Calculated properties

## ZrSnS4 (No. 10)
PET-OMat-S+D3(BJ) (machine-learned potential) results
mean atomic volume: 22 Å³ per atom

## zinc-blende aluminium nitride
revPBE results
mean atomic volume: 11 Å³ per atom
experiment: AlN (P63mc): volume = 10.43 Å³/atom (diffraction)